DFT results

| compound | space group | case | functional | remark | result | measured |
|---|---|---|---|---|---|---|
| SrCa2Zn9 | R-3m | - | SG4 | - | atomic volume 18.5 Å3/atom | - |
| CdHg2Te3 | I-4m2 | (100) surface, 4.6 Å film | HISS | - | conduction band minimum below the vacuum level 3.49 eV | - |
| AgLaCaTe₃ | P2₁/m, monoclinic | (010) slab, 4.3 Å thick film | DFT-r2SCAN | - | specific surface energy 0.48 J m⁻² | - |
| Ta₂TiTe₄ | C2/m, monoclinic | (110) slab, 6.9 Å thick film | PBEsol+DMFT | - | largest paramagnetic-state d-shell local moment at long times 0.991 Bohr magnetons; largest instantaneous d-shell moment m_inst 1.829 Bohr magnetons; effective mass enhancement 1.652 | - |
| FeTi₄ | I4/m, tetragonal | (110) slab, 15.0 Å thick film | MS-PBEl | - | vacuum work function 3.70 eV | - |
| TiTa2Nb3C3 | R3 | neutral N interstitial, 36-atom cell | DFT-HSE06 | - | electronic DOS in a window of about ±0.4 eV centered on the Fermi energy 0.299 states/eV per atom | - |
| L12 Pd₃Ti | Pm3̄m, cubic | (311) slab, 7.0 Å thick film | DFT-HSE06 | - | calculated band gap E_g 0.00 eV | - |
| Cr₃Si₄ | I4/mmm, tetragonal | (110) slab, 6.4 Å thick film | PET-OMat-S (machine-learned potential) | - | specific surface energy 1.81 J m⁻² | - |
| Sc4IrCo2 | R-3m | (10-11) surface, 11.2 Å film | DFT-PBEsol | - | calculated band gap E_g 0.00 eV | - |
| HgCuAgGeTe₄ | I4̄, tetragonal | substitutional Na impurity at the Hg site (NaHg), 1 of 5 replaced | DFT-HSE06 | - | calculated maximum gap around the Fermi energy 0.465 eV; calculated highest occupied to lowest unoccupied eigenvalue gap 0.000 eV | - |
| SnMgNa₂Se₄ | I4̄, tetragonal | (100) slab, 6.9 Å thick film | DFT (LDA) | - | conduction band minimum below the vacuum level 4.16 eV | - |
| Al₄CuNiCo₂ | Amm2, orthorhombic | neutral Cu-site vacancy (VCu), periodic cell with 32 atoms | DFT (LDA) | - | electronic DOS in a window of about ±0.4 eV centered on the Fermi energy 0.499 states/eV per atom | - |
| tetragonal strontium molybdate | - | substitutional Sc impurity at the Mo site (ScMo), 1 of 4 replaced | AM05 | - | cell spin magnetic moment 3 Bohr magnetons; largest local spin magnetic moment μ_spin 0.565 Bohr magnetons | - |
| V3Mo | Immm | - | DFT-PBEsol | - | lowest zone-center optical phonon frequency (negative if imaginary) 210.9 cm^-1 | - |
| Ti₂ZrN₃ | P3̄m1, trigonal | substitutional P impurity at the N site (PN) (site 4 of 4), 1 of 24 replaced | DFT-r2SCAN | - | length of lattice vector a 3.100 angstrom; c-axis length 15.26 angstrom; average distance from the dopant site to its 6 nearest neighbors 2.410 angstrom; ΔV/V (per-atom volumes) 2.342 % | - |
| Cu₃CsS₂ | P3̄m1, trigonal | neutral antisite Cu on the S sublattice (CuS), periodic cell with 36 atoms | PBEsol+U | - | cell spin magnetic moment 1.001 Bohr magnetons; largest local spin magnetic moment μ_spin 0.121 Bohr magnetons | - |
| YAG (yttrium aluminum garnet) | Ia3̄d, cubic | - | DD-RSH-CAM | - | calculated maximum gap around the Fermi energy 8.264 eV; calculated highest occupied to lowest unoccupied eigenvalue gap 8.264 eV | band gap 8.0 eV |
| Cu₂AuPd₂ | - | (001) slab, ~9 Å slab cut parallel to {110} of the tetragonal parent structure, with Pt occupying the outermost Pd sites | HSEsol | - | vacuum work function 5.30 eV | - |
| calcium fluoride (CaF₂) | P6̄2m, hexagonal | neutral F-site vacancy (VF) (11-fold site), periodic cell with 54 atoms | DFT-HSE06 | - | calculated maximum gap around the Fermi energy 6.615 eV; calculated highest occupied to lowest unoccupied eigenvalue gap 1.766 eV; cell spin magnetic moment 1 Bohr magnetons; largest local spin magnetic moment μ_spin 0.027 Bohr magnetons | undoped CaF2 (Fm-3m): band gap 12.1 eV |
| LuYO₃ | R3̄, rhombohedral | (0001) slab, 9.9 Å thick film | HISS | - | calculated direct gap E_g,dir 4.346 eV | - |
| Sc₃SiSe | P2₁/m, monoclinic | (100) slab, 14.9 Å thick film | optB86b-vdW | doubtful: it includes the strain energy of another functional's geometry | specific surface energy 1.00 J m⁻² | - |
| SnGeSi₅C₃ | Cm, monoclinic | - | rMS-RPBEl | doubtful: it includes the strain energy of another functional's geometry | enthalpy of formation 0.28 eV/atom | - |
| AlMgZnSbO6 | R3 | - | SevenNet-l3i5+D3(BJ) (machine-learned potential) | - | compression modulus 187 GPa | - |
| Cr₅V₃ | P4/mmm, tetragonal | (110) slab, 8.1 Å thick film | r2SCAN+rVV10 | - | vacuum work function 4.94 eV | - |
| NiCoFe₃ | - | (112̄0) slab, ≈7 Å thick, Fe → Mn substitution at the outermost Fe sites | DFT-r2SCAN | - | vacuum work function 3.87 eV | - |
| GaHf₄GeC₂ | P6̄m2, hexagonal | substitutional Y impurity at the Hf site (YHf) (site 2 of 2), 1 of 16 replaced | DFT-HSE06 | - | electronic DOS in a window of about ±0.4 eV centered on the Fermi energy 0.257 states/eV per atom | - |
| IrRuLa₄ | Cmmm, orthorhombic | (100) slab, 9.4 Å thick film | DFT-PBEsol | - | vacuum work function 2.65 eV | - |
| CuAu₄ | I4/m, tetragonal | (100) slab, 6.4 Å thick film | vdW-DF-cx | doubtful | electronic DOS in a window of about ±0.2 eV centered on the Fermi energy 0.322 states/eV per atom | - |
| calcium hydride iodide (CaHI) | P4/nmm, tetragonal | 2D slab, N = 2 layers | DFT (LDA) | - | ionisation energy 6.62 eV | - |
| Zn₅Co₆Hf | Cmmm, orthorhombic | (010) slab, 6.1 Å thick film | DFT-HSE06 | - | calculated band gap E_g 0.00 eV | - |
| In₅PdY₃ | P6̄2m, hexagonal | - | OFR2 | - | electronic DOS in a window of about ±0.4 eV centered on the Fermi energy 0.326 states/eV per atom | - |
| BiTe₂Br₄ | P1̄, triclinic | 2D slab, 1-layer-thick film | HISS+SOC | - | ionisation energy 7.46 eV | - |